First-principles data

1. LiScPtSn [F-43m], +3% (001) biaxial strain: LDA volume 17 Å³/atom
2. LiPd2Cu9 [P-3m1]: r2SCAN+rVV10 volume 12 Å³/atom
3. HfZr3Cu2 [P4mm]: HISS volume 19 Å³/atom
4. strontium orthogermanate (Sr2GeO4) [P2_1/m]: PET-MAD-S 1.6+D3(BJ) (machine-learned potential) volume 15 Å³/atom
5. Cd2V2O7 [C2/m]: PET-OMAD-S (machine-learned potential) volume 14 Å³/atom; vs experimental value: Cd2V2O7 (P-1): volume 12.79 Å³/atom (296 K, diffraction)
6. Au3P2 [P-4m2]: r2SCAN+SOC volume 18 Å³/atom
7. FeB-type titanium monosilicide: PBEsol volume 15 Å³/atom
8. Hg2Zn3S2Te3 [Imm2]: Stillinger-Weber (force field) volume 27 Å³/atom